Computed values

r²SCAN run on potarite (PdHg), In_Hg center, on 1 of 16 sublattice sites finished: density of states within about 0.4 eV of the Fermi level = 0.307 states/eV per atom
PBE run on ordered Sn0.1Ge0.7Si0.2 (No. 8), B_Ge center (site 4 of 7), on 1 of 21 sublattice sites (remark: doubtful: it includes the strain energy of another functional's geometry) finished: substitution energy = 0.99 eV
r²SCAN+rVV10 run on CdCl2 (No. 115), atomically thin sheet, 1-layer finished: ionization potential = 8.30 eV
revPBE+D3(BJ) run on Cd4TeSe3 (P-43m) finished: elastic Debye temperature = 149.2 K
RPBE+D3 run on Mg2CdZnO4 (No. 8), Cd_Zn^× center (site 2 of 2), 32-atom supercell, elemental reference states (remark: doubtful: it includes the strain energy of another functional's geometry) finished: defect formation energy = 1.12 eV
HSE06@PBE run on ordered GaTe0.5Se0.5 (No. 160), atomically thin sheet, 2-layer finished: calculated smallest direct gap = 1.682 eV [expt.: GaTe0.5Se0.5 (alloy, monoclinic, C2/m): band gap = 1.8 eV (nanostructure, photoluminescence)]
PBE run on RhCoAl2 (No. 123) finished: volume = 12.6 Å³ per atom
r²SCAN run on Ga3AlAs2P2 (No. 1), Cd_Ga center (site 3 of 3), on 1 of 12 sublattice sites finished: calculated widest gap near the Fermi level = 1.425 eV, calculated gap between filled and empty levels = 0.000 eV
PBEsol run on Pt3Au (No. 221) finished: energy of formation = 0.07 eV per atom
PBE run on ordered Cs0.5Rb0.5I(11-20) (No. 166), 5.4 Å thick finished: surface energy = 0.12 J/m²
PBE+D3(BJ) run on ordered HfTe1.5Se0.5 (No. 156) finished: density = 8.237 g/cm³, mean distance to the nearest neighbour = 2.802 Å, lattice constant a = 3.832 Å, lattice constant c = 12.98 Å, mean distance from Se to its 3 nearest neighbours = 2.668 Å, mean distance from Te to its 3 nearest neighbours = 2.870 Å
PBE run on LuNbO4 (I41/amd), (110) surface, 5.0 Å film finished: electron affinity = 3.44 eV
PET-OMat-S (machine-learned potential) run on LuNi2B2C(100) (No. 139), 5.1 Å thick finished: surface energy = 2.14 J/m²
PET-OMat-S (machine-learned potential) run on ordered Ba0.5Sr0.5Si2(100) (No. 119), 9.0 Å thick finished: surface energy = 0.67 J/m²
MACE-MPA-0 (machine-learned potential) run on NiAg2Cu2Al5 (Cm), Sn substituting for Al (next to 4 Ag, 1 Cu and 1 Ni), 1 in 15 finished: substitution energy = 0.61 eV
LDA+SOC run on NbS2 (No. 194), atomically thin sheet, 1-layer finished: work function = 6.30 eV
WC run on TaW2Mo(001) (No. 15), 4.5 Å thick finished: density of states within about 0.2 eV of the Fermi level = 1.181 states/eV per atom
PBE run on ordered W0.5Mo0.5S2, atomically thin sheet finished: electron affinity = 5.69 eV
r²SCAN run on C15 CsBi2 (remark: doubtful) finished: density of states within about 0.4 eV of the Fermi level = 0.334 states/eV per atom
PET-OMAD-S (machine-learned potential) run on SrLi (No. 221) finished: energy of mixing from Sr and Li in the Im-3m structure = 13.32 meV/atom
PBEsol run on LiIO3 (P63), (10-10) surface, 9.4 Å film finished: ionization potential = 6.51 eV
PET-MAD-S 1.6 (machine-learned potential) run on ordered TaAs1.5P0.5 (No. 8), N_i^× center, 36-atom supercell, elemental reference states finished: defect formation energy = 1.70 eV
PBE run on Cu2Sb-type MnAlGe (P4/nmm), (100) surface, 9.6 Å film (remark: doubtful: it includes the strain energy of another functional's geometry) finished: surface energy = 1.37 J/m²
PBEsol run on WC-type NbN(11-20) (No. 187), 5.8 Å thick finished: density of states within about 0.2 eV of the Fermi level = 0.572 states/eV per atom